monoclinic TiSe2O6 [P21/c], (100)-plane biaxial strain: +3%; PBE; volume: 15.8 Å³/atom; vs measured: unstrained TiSe2O6 (P21/c): volume 13.75 Å³/atom (diffraction)